First-principles data

With HSE06 hybrid DFT, we obtain for Fe₂Pt (space group P-3m1) (20 GPa) a volume of 12.7 Å³ per atom.

Calculations on W3Pb (space group Pm-3n) with HSE06 hybrid DFT yield a density of states within about 0.2 eV of the Fermi level of 0.428 states/eV per atom.

With rMS-RPBEl, we obtain for Lu3ScSb4 (space group Pm-3m) (+1.5% uniaxial strain along [111]) (remark: doubtful) an extinction coefficient at 589 nm of 2.139.

With DFT (PBEsol), we obtain for MnAu2Sn (space group Fm-3m) a lowest optical phonon at the zone centre (negative if imaginary) of 79.87 cm⁻¹.

With HSE06 hybrid DFT, we obtain for Sn₄N₅ (space group C2/m) a volume of 13.5 Å³ per atom.

With r²SCAN+D3(BJ), we obtain for ZnSn₂O₃ (space group P4mm) a mean electron effective mass of 0.84 electron masses.

With r2SCAN meta-GGA, we obtain for Hg₂Cd₄S₃Se₃ (space group P3m1) a mean electron effective mass of 0.06 electron masses.

With DFT (PBEsol), we obtain for Mg2TiPb (space group P4/mmm) an elastic Debye temperature of 320.6 K.

Calculations on BaRhO₆I (space group P312) (5 GPa) with TASK (remark: doubtful) yield a hole mass (harmonic mean over directions) of 4.576 m_e.

With BLYP, we obtain for TiTaPt₂AlCu₃ (space group Pmm2) a density of states within about 0.2 eV of the Fermi level of 0.628 states/eV per atom.

Calculations on Sn₄Ge₁₀SiC (space group P1) (-1.5% equibiaxial strain in (001)) with GFN1-xTB (tight binding) yield an energy relative to the unstrained cell of 0.472 meV/atom and a mean in-plane stress, positive in tension of -0.421 GPa.

Calculations on Ti₄FeAu (space group P4/mmm) with DFT (PBEsol) yield a volume of 15.0 Å³ per atom.

With DFT (PBEsol), we obtain for Cs₃SeO₄F (space group I4/mcm) a formation energy of -1.74 eV per atom.

With r²SCAN+rVV10, we obtain for Ge₄Se₃Te (space group Pm) (-0.8% uniaxial strain parallel to [010]) a hole mass (harmonic mean over directions) of 0.378 m_e, an energy relative to the unstrained cell of 0.259 meV/atom and a uniaxial stress, positive in tension of -0.427 GPa.

Calculations on In₂Al₄N₃Sb₃ (space group P3m1) with WC (remark: doubtful: it includes the strain energy of another functional's geometry) yield a formation energy of -0.35 eV per atom.

Calculations on cubic antiperovskite Ba₃SnO (+1.5% equibiaxial strain in (001)) with HSE06 hybrid DFT yield a calculated band gap of 0.00 eV.

With DFT (PBEsol), we obtain for Sc₄SbS₂ (space group Cmcm) a lowest optical phonon at the zone centre (negative if imaginary) of 42.20 cm⁻¹.

Calculations on FePd2Rh (space group I-4m2) with DFT-LDA yield an orbital moment of the most magnetic element of 0.073 μB.

With DFT-LDA, we obtain for BiAs₅Se₆Te₃ (space group P3m1) (remark: doubtful: it includes the strain energy of another functional's geometry) a formation energy of -0.07 eV per atom.

Calculations on MgZnPt₆ (space group Fm-3m) (-2.4% biaxial strain in (111), no Poisson relaxation) with HISS yield a calculated band gap of 0.00 eV.

Calculations on NiCu3Al (space group I4mm) (at 7.5 GPa) with r2SCAN meta-GGA yield a change in volume of -4.107 %.

With HSE06 hybrid DFT, we obtain for TaPd₆Zn (space group P4/mmm) (3 GPa) a volume of 14.7 Å³ per atom.

With r2SCAN meta-GGA, we obtain for Ga₂AlN₃ (space group Cm) (Cm ordering, 44% unlike pairs) a formation energy of -1.01 eV per atom.

Calculations on TiRhCoTl (space group I-4m2) (in the TiRhCoCd lattice) with WC yield a density of states within about 0.2 eV of the Fermi level of 0.600 states/eV per atom, a mean Fermi velocity of 2.866 10⁵ m/s, a spin polarisation near the Fermi level of 39.08 % and a largest spin moment on one atom of 0.776 μB.

With r²SCAN+SOC, we obtain for Pt₂Cu (space group Fd-3m) a density of states within about 0.2 eV of the Fermi level of 0.471 states/eV per atom.

Measurements on unstrained MnAlGe (P4/nmm) find an ordered moment of 1.4 μB (powder, for Mn, neutron diffraction). With DFT (PBEsol), we obtain for Cu2Sb-type manganese aluminum germanide (space group P4/nmm) (-2.25% equibiaxial strain in (001)) a density of states within about 0.2 eV of the Fermi level of 0.506 states/eV per atom, a spin polarisation near the Fermi level of -28.13 %, a largest spin moment on one atom of 1.906 μB, an energy relative to the unstrained cell of 12.67 meV/atom and a mean in-plane stress, positive in tension of -6.506 GPa.

With HSE06 hybrid DFT, we obtain for Cs₂CrF₅ (space group P4/mmm) (in the Cs₂MoF₅ lattice) a net magnetic moment of 0.00 μB per atom.

With rVV10, we obtain for MnIrCoAl (space group P4/nmm) a formation energy of -0.40 eV per atom.

Calculations on CoPtNi2Si5 (space group Imm2) (+4.5% biaxial strain in the (001) plane) with HSE06 hybrid DFT yield a calculated band gap of 0.00 eV.

With r2SCAN meta-GGA, we obtain for USiS (space group P4/nmm) (+0.8% biaxial strain in the (001) plane) a density of states within about 0.2 eV of the Fermi level of 0.973 states/eV per atom, a spin polarisation near the Fermi level of 82.00 % and a largest spin moment on one atom of 2.222 μB.

With r2SCAN meta-GGA, we obtain for Hf₄ZrTi₃O₄ (space group Cm) (+1.6% equibiaxial strain in (010)) (remark: doubtful) an energy relative to the unstrained cell of 8.304 meV/atom.

With HSE06 hybrid DFT, we obtain for MnNi12Ag3 (space group P4/mmm) (remark: doubtful: it includes the strain energy of another functional's geometry) a formation energy of 0.12 eV per atom.